[DFT (PBE)] orthorhombic iridium vanadium oxide Ir3VO8 (Cmmm, #65): density of electronic states g(E) within roughly 0.4 eV on either side of the Fermi level = 0.469 states/eV per atom, spin polarization near E_F = 18.38 %
[DFT (PBEsol)] tetragonal strontium lead tin oxide Sr2PbSnO6 (P4/mmm, #123): average volume per atom = 14.3 Å³ per atom
[DFT (PBEsol)] orthorhombic hafnium ruthenium titanium nitride HfRuTiN3 (Imm2, #44): E_f = -1.17 eV/atom
[DFT (PBEsol)] tetragonal rubidium zinc arsenide RbZn4As3 (P4/mmm, #123), +1.6% uniaxial strain along [110], other dimensions held: mean nearest-neighbour distance = 2.650 Å, minimum distance from Zn to its nearest neighbors = 2.493 Å, distance from Zn to its farthest first-shell neighbor = 3.210 Å
[SevenNet-0 (machine-learned potential)] orthorhombic NaAgH2O2 (Pma2, #28) (remark: doubtful: it relaxed to a cell whose proportions differ from the given one's by over 8%): average volume per atom = 12.1 Å³ per atom
[DFT (PBEsol)] cubic potassium tantalum vanadium oxide K2TaVO6 (Fm-3m, #225) (remark: doubtful): hole effective mass (harmonic mean over directions) = 1.428 mₑ
[GW (G₀W₀@PBE)] cubic perovskite GeTiO3: calculated E_gap = 3.22 eV
[PET-MAD-S 1.6 (machine-learned potential)] Mg3ZnO4 (Pm-3m), +1.6% biaxial strain in the (001) plane: average volume per atom = 9.6 Å³ per atom
[PET-OMat-S (machine-learned potential)] In2AlN2As (P3m1): average volume per atom = 17.8 Å³ per atom
[DFT-LDA] Al2TeSe, sheet, on the lattice of Ga2TeSe (remark: doubtful): VBM depth below vacuum = 5.68 eV
[DFT (PBEsol)] orthorhombic In2Al2N3P (Pmm2, #25), +2.25% biaxial strain in the (001) plane: calculated E_gap = 0.00 eV
[PET-OMat-S (machine-learned potential)] MgZn3O4 (P3m1), -1.2% biaxial strain in the (11-20) plane: lowest zone-center optical phonon frequency (negative if imaginary) = 73.30 cm^-1
[r2SCAN meta-GGA] B2 TiRu (Pm-3m, #221) (remark: without LO-TO splitting): highest Γ-point phonon frequency = 232 cm^-1
[DFT (PBEsol)] rhombohedral hafnium tin sulfide HfSn3S8 (R-3m, #166), +0.5% biaxial strain in the (0001) plane: a-axis length = 7.358 Å, lattice constant c = 17.76 Å, ρ_calc = 4.733 g/cm3, mean nearest-neighbour distance = 2.561 Å, minimum distance from Sn to its nearest neighbors = 2.569 Å, distance from Sn to its farthest first-shell neighbor = 2.579 Å
[LDA (VWN)] orthorhombic SnSSe (I212121, #24) (remark: doubtful: it includes the strain energy of another functional's geometry): energy relative to the Cc phase = 0.95 meV per atom
[MACE-MPA-0 (machine-learned potential)] LuTaO4 (P-4m2) (remark: without LO-TO splitting): highest Γ-point phonon frequency = 657 cm^-1
[revPBE] orthorhombic Sn3GeO8 (Cmmm, #65): effective mass of electrons = 0.17 mₑ
[PET-OMAD-S (machine-learned potential)] orthorhombic tantalum niobium carbide Ta6NbC7 (Immm, #71): E_f = -0.68 eV/atom
[DFT (PBE)] tetragonal lead hafnium ruthenium oxide Pb2HfRuO6 (P4/mmm, #123): density of electronic states g(E) within roughly 0.2 eV on either side of the Fermi level = 0.470 states/eV per atom
[DFT (PBEsol)] rhombohedral Nb-Mo-Co compound Nb3Mo3Co7 (R3m, #160), +2% uniaxial strain along [0001], other dimensions held: density of electronic states g(E) within roughly 0.4 eV on either side of the Fermi level = 1.206 states/eV per atom
[GLLB-SC] tetragonal sodium zinc oxide Na2Zn2O3 (P43212, #96): hole effective mass (harmonic mean over directions) = 1.267 mₑ
[SevenNet-0 (machine-learned potential)] tetragonal Co-Pd-Pt-Cu compound Co2PdPtCu4 (P4mm, #99): average volume per atom = 12.6 Å³ per atom
[Stillinger-Weber (force field)] CdZn4S5 (I-4m2): average volume per atom = 20.7 Å³ per atom
[PET-OMAD-S (machine-learned potential)] monoclinic Ti3WGe3Si5 (P2, #3): bulk elastic modulus = 148 GPa
[revPBE+D3] zinc blende CdS: average volume per atom = 24.6 Å³ per atom [lab value: volume 24.81 Å³/atom (diffraction)]
[r2SCAN meta-GGA] Pb2ZrHfO6 (P4/mmm): E_f = -2.79 eV/atom
[MACE-MPA-0 (machine-learned potential)] WC-type TaC: average volume per atom = 11.6 Å³ per atom [lab value: TaC (Fm-3m): volume 11.04 Å³/atom (diffraction)]
[PET-OMAD-S (machine-learned potential)] rhombohedral tantalum niobium carbide TaNbC2 (R-3m, #166), +2.4% biaxial strain in the (0001) plane: average volume per atom = 11.2 Å³ per atom
[PET-OMat-S (machine-learned potential)] MnFePd3Ni3 (P-4m2), +1% biaxial strain in the (001) plane: strain energy per atom = 1.593 meV per atom, mean biaxial stress (tension positive) = 1.893 GPa
[DFT (PBEsol)] Al3NP2 (P3m1): lowest zone-center optical phonon frequency (negative if imaginary) = 86.39 cm^-1
[DFT (PBE)] monoclinic TaNbAsP (Cm, #8), -2.4% uniaxial strain along [010]: average volume per atom = 16.7 Å³ per atom
[PW91] InGa2AlO6 (Cm), at 9 GPa: effective mass of electrons = 0.25 mₑ